Computed values

Compound, Symmetry, Method, Remark, Result, measured
Ba2Cu2Cd2S5, C2/m, DFT (r2SCAN), -, crystallographic density D_x 5.13 g cm⁻³; energy relative to competing phases 9 meV/atom; cohesive energy (E_coh) 3.86 eV/atom, -
ScKP2O6, "P6_3/mmc, hexagonal", DFT (r2SCAN), -, r2SCAN electronic dielectric constant 2.97, -
AlLi3P2, "Ibam, orthorhombic", DFT (r2SCAN), -, r2SCAN electronic dielectric constant 6.76, -
BiY2O4Cl, "P4/mmm, tetragonal", HSE06+D3, -, volume 17.0 Å^3/atom, -
TiBaK2S4, "I-42m, tetragonal", r2SCAN+rVV10, the crystal is unstable, ΔE_rxn for S(s) loss 0.46 eV per S atom, -
Co2Sr7O10, "Imm2, orthorhombic", DFT (r2SCAN), -, volume 14.9 Å^3/atom, -
CuBaSb, "P6_3/mmc, hexagonal", HSEsol, -, net magnetic moment μ 0.00 μ_B/atom, -
fluorite europium difluoride, -, DFT (r2SCAN), -, crystallographic density D_x 6.44 g cm⁻³; energy relative to competing phases -539 meV/atom; cohesive energy (E_coh) 5.40 eV/atom, density = 6.495 g/cm³ (293 K)
manganese tribromide, "R-3c, rhombohedral", r2SCAN+rVV10, -, enthalpy of formation -0.86 eV/atom, -
praseodymium cobalt oxide, "R-3c, rhombohedral", r2SCAN+U, -, volume 11.0 Å^3/atom, PrCoO3 (Pm-3m): volume = 10.80 Å³/atom (diffraction)
B3AsS6, "R3, rhombohedral", DFT (r2SCAN), -, enthalpy of formation -0.39 eV/atom, -
Ba4B2ON4, "C2/m, monoclinic", DFT (r2SCAN), -, enthalpy of formation -1.40 eV/atom, -
La2SiO4Se, "P2/c, monoclinic", DFT-PBE, -, enthalpy of formation -3.01 eV/atom, -
ZnAuZrHf, "P4/nmm, tetragonal", DFT (r2SCAN), -, net magnetic moment μ 0.00 μ_B/atom, -
AlMoO4, C2/m, DFT (r2SCAN), -, crystallographic density D_x 5.26 g cm⁻³; energy relative to competing phases 0 meV/atom; cohesive energy (E_coh) 6.04 eV/atom, -
PaRbSe3, "Pm-3m, cubic", hybrid DFT (HSE06), -, calculated E_g^dir 1.60 eV, -